{"formula": "Fe2CuCo2NiGa2", "sg": "P-4m2", "xc": "DFT (LDA)", "net magnetic moment μ [μB per atom]": 1.0}
{"formula": "ScAgCdP2", "sg": "P3m1", "xc": "hybrid DFT (HSE06)", "enthalpy of formation [eV per atom]": -0.6}
{"formula": "Fe6SiGe", "sg": "P-4m2", "case": "2 + 2 superlattice", "xc": "DFT-PBEsol", "G_VRH [GPa]": 90.94, "polycrystalline Young's modulus (Hill) [GPa]": 234.0, "ν (Hill average)": 0.286, "longitudinal wave speed c_L in a polycrystal [km s⁻¹]": 6.163, "polycrystalline transverse sound velocity [km s⁻¹]": 3.371, "Debye temperature from elastic constants [K]": 498.7}
{"formula": "Ta5VPd2", "sg": "P-4m2", "xc": "rMS-RPBEl", "remark": "doubtful: it includes the strain energy of another functional's geometry", "enthalpy of formation [eV per atom]": -0.2}
{"formula": "Ti2AlInN", "sg": "P2/m", "case": "1 + 1 superlattice", "xc": "PET-OMat-S (machine-learned potential)", "G_VRH [GPa]": 46.07, "polycrystalline Young's modulus (Hill) [GPa]": 120.3, "ν (Hill average)": 0.306, "longitudinal wave speed c_L in a polycrystal [km s⁻¹]": 5.547, "polycrystalline transverse sound velocity [km s⁻¹]": 2.933, "Debye temperature from elastic constants [K]": 390.7}
{"formula": "MgSnO3", "sg": "Cmcm", "xc": "MS0", "median energy of optical excitations [eV]": 9.551}
{"formula": "V2CrAl", "sg": "P42/mmc", "xc": "DFT (r2SCAN)", "density [g cm⁻³]": 5.777, "mean nearest-neighbor separation [Å]": 2.376, "cell parameter a [Å]": 4.662, "lattice parameter c [Å]": 4.784, "average nearest-neighbor distance around Cr (CN = 14) [Å]": 2.719}
{"formula": "Ta6RhSb", "sg": "Pm-3", "case": "1 + 1 superlattice", "xc": "MACE-MPA-0 (machine-learned potential)", "enthalpy of formation [eV per atom]": -0.2}
{"formula": "ordered MgSe0.5S0.5", "sg": "Pmc2_1", "case": "1 + 1 superlattice", "xc": "hybrid DFT (HSE06)", "density [g cm⁻³]": 2.721, "mean nearest-neighbor separation [Å]": 2.480, "cell parameter a [Å]": 4.123, "unit cell dimension b [Å]": 7.140, "lattice parameter c [Å]": 6.618, "average nearest-neighbor distance around Se (CN = 4) [Å]": 2.564}
{"formula": "ZrTiAl6", "sg": "I4mm", "case": "1 + 1 superlattice", "xc": "DFT-PBEsol", "V/N [Å³/atom]": 16}
{"formula": "MnFeNi4GaSi", "sg": "P4/mmm", "case": "3 + 3 superlattice", "xc": "DFT-PBEsol", "V/N [Å³/atom]": 11}
{"formula": "CoNiSi2", "sg": "P21/m", "case": "4 + 4 superlattice", "xc": "DFT-PBEsol", "density [g cm⁻³]": 6.512, "mean nearest-neighbor separation [Å]": 2.318, "cell parameter a [Å]": 4.707, "unit cell dimension b [Å]": 2.823, "lattice parameter c [Å]": 13.34, "lattice angle β of the conventional cell [degrees]": 90.02}
{"formula": "Hf4AgHgN2", "sg": "P-6m2", "case": "1 + 1 superlattice", "xc": "DFT (r2SCAN)", "V/N [Å³/atom]": 16}
{"formula": "MnIr2Co", "sg": "P4/mmm", "xc": "DFT-PBEsol", "elastic constant C11 [GPa]": 502.7, "elastic constant C12 [GPa]": 193.1, "elastic constant C13 [GPa]": 211.7, "elastic constant C33 [GPa]": 463.1, "elastic constant C44 [GPa]": 239.3, "ν (Hill average)": 0.235}
{"formula": "Pt6SnPb", "sg": "Fm-3m", "case": "1 + 1 superlattice", "xc": "DFT (r2SCAN)", "density of states within about 0.4 eV of the Fermi energy [states/eV per atom]": 0.318}
{"formula": "NiIrGe2", "sg": "P2_1/c", "case": "2 + 2 superlattice", "xc": "DFT-PBEsol", "enthalpy of formation [eV per atom]": -0.4}
{"formula": "1T-LiTiS2", "xc": "r2SCAN+rVV10", "V/N [Å³/atom]": 16, "measured": "volume 16.03 Å³/atom (diffraction)"}
{"formula": "Co2Ir2Rh", "sg": "P4/n", "case": "2 + 2 superlattice", "xc": "DFT (r2SCAN)", "density [g cm⁻³]": 15.46, "mean nearest-neighbor separation [Å]": 2.532, "cell parameter a [Å]": 6.006, "lattice parameter c [Å]": 7.208, "average nearest-neighbor distance around Ir (CN = 12) [Å]": 2.672, "average nearest-neighbor distance around Co (CN = 12) [Å]": 2.606}
{"formula": "IrGe", "sg": "Pnma", "xc": "LAK", "V/N [Å³/atom]": 16, "measured": "volume 15.37 Å³/atom (diffraction)"}
{"formula": "Tl2Al2P2SbAs", "sg": "Pm", "case": "2 + 2 superlattice", "xc": "PET-OMat-S+D3(BJ) (machine-learned potential)", "compression modulus [GPa]": 57}
{"formula": "SiS2", "case": "2D form", "xc": "MS1", "electron affinity (EA) [eV]": 4.7}
{"formula": "Nb2V2CrMoAl2", "sg": "Pm", "case": "1 + 1 superlattice", "xc": "SevenNet-0 (machine-learned potential)", "V/N [Å³/atom]": 15}
{"formula": "TiZrTa2Ge2", "sg": "I4mm", "xc": "DFT-PBEsol", "V/N [Å³/atom]": 18}
{"formula": "GdIr3C", "sg": "Pm-3m", "xc": "PET-OMat-S (machine-learned potential)", "ν (Hill average)": 0.353, "longitudinal wave speed c_L in a polycrystal [km s⁻¹]": 4.473, "polycrystalline transverse sound velocity [km s⁻¹]": 2.131, "Debye temperature from elastic constants [K]": 289.2}